ScRbSSe (R3m) (on the lattice of KScSSe) was studied in r²SCAN, where its computed minimum direct band gap equals 2.580 eV. Within HSE, Hg₃MgS₂Se₂ (R3m) (+2% biaxial strain in the (0001) plane) is found to have a computed minimum direct band gap of 0.474 eV. Within HSE, VNa₂KSe₄ (I4̄2m) is found to have a computed minimum direct band gap of 1.921 eV and a harmonic average of the effective mass of holes over crystal directions of 1.036 m_e. Within r²SCAN+rVV10, Al₃Ga₃In₂Sb₈ (P3m1) is found to have a computed minimum direct band gap of 0.276 eV. carbon disulfide (P4₂/mnm) was studied in DD-RSH-CAM, where its computed minimum direct band gap equals 5.881 eV. Within PBE0, fluorine (Fmmm) (at 6 GPa) is found to have a computed minimum direct band gap of 6.050 eV. In experiments on Mg0.5Zn0.5O (alloy, P63mc), the band gap is 4.5 eV (film). ordered Mg₀.₅Zn₀.₅O (C2/m) was studied in HSE, where its computed minimum direct band gap equals 4.060 eV. Within HSE, PbAg2SnS4 (I222) (started as I222 (form 1)) is found to have a computed minimum direct band gap of 1.473 eV. C14H24Si2 (C2/m) was studied in HSE06+D3, where its computed minimum direct band gap equals 5.782 eV and its harmonic average of the effective mass of holes over crystal directions equals 2.965 m_e. Measurements on unstrained ZnSnP2 (chalcopyrite, I-42d) find a band gap of 1.45 eV. Within MGGAC, ordered chalcopyrite zinc tin phosphide (+2% biaxial strain in the (001) plane) is found to have a computed minimum direct band gap of 1.749 eV. AgSrTeF (P4/nmm) was studied in WC, where its computed minimum direct band gap equals 1.318 eV. Within HSEsol, In₂Cu₂Te₃S (C2) is found to have a computed minimum direct band gap of 0.917 eV. Within vdW-DF3-opt1, VPO5 (P42/mbc) is found to have a computed minimum direct band gap of 1.873 eV. Within HSE, TiPbSe₃ (Amm2) (on the lattice of PbHfSe3) is found to have a computed minimum direct band gap of 1.210 eV. Within HSE, PbCd5Se4Te2 (P3m1) is found to have a computed minimum direct band gap of 1.104 eV. Cd4Te3S (Amm2) was studied in HSE, where its computed minimum direct band gap equals 1.256 eV. In experiments on unstrained AgInO2 (3-layer polytype, R-3m), the smallest direct gap is 3.0 eV (powder, diffuse reflectance). Within r²SCAN, delafossite AgInO2 (R-3m) (+2.4% shear strain between [11-20] and [0001]) is found to have a computed minimum direct band gap of 1.486 eV. Within rSCAN, LiCsTeSe (P3m1) is found to have a computed minimum direct band gap of 0.470 eV. Ag₄Sc₄Te₇Se (R3m) (on the lattice of Sc4In4Te7Se) was studied in HSE, where its computed minimum direct band gap equals 0.984 eV. Ag₅CuAs₂S₈ (C2) (at 1.5 GPa) was studied in GGA-PBEsol, where its computed minimum direct band gap equals 0.154 eV. Within rev-vdW-DF2, Pb₄SSe₂Te (C2/m) (+1.5% biaxial strain in the (001) plane) is found to have a computed minimum direct band gap of 0.452 eV. Within HSE, CdHg2ZnTe4 (I-4) is found to have a computed minimum direct band gap of 0.814 eV. n-decane (C₁₀H₂₂) (at 2 GPa) was studied in CAM-B3LYP, where its computed minimum direct band gap equals 11.63 eV. NbTaI₆Br₂ (C2) was studied in MN12-SX, where its computed minimum direct band gap equals 1.085 eV.